How well do first-principles methods describe CeOCl (P4/nmm)?

Volume
- lab: 19.08 Å³/atom (diffraction)
- calculated, r2SCAN+rVV10: 18.74 Å³/atom
- calculated, r2SCAN+U: 19.12 Å³/atom
- calculated, PBE: 19.15 Å³/atom
- calculated, r2SCAN: 19.05 Å³/atom
- calculated, MACE-MPA-0 (machine-learned potential): 18.79 Å³/atom

Formation energy
- lab: -1004 kJ/mol, or -3.469 eV/atom (formation enthalpy, 298 K)
- lab: -1002 kJ/mol, or -3.463 eV/atom (formation enthalpy, powder, average of published experimental values)
- lab: -239 kcal/mol, or -3.45 eV/atom (formation enthalpy, 298 K)
- calculated, r2SCAN: -3.422 eV/atom
- calculated, r2SCAN+U: -3.513 eV/atom
- calculated, r2SCAN+rVV10: -3.474 eV/atom

Lattice constant a
- lab: 4.08 Å (PbFCl type)
- calculated, PBE: 4.076 Å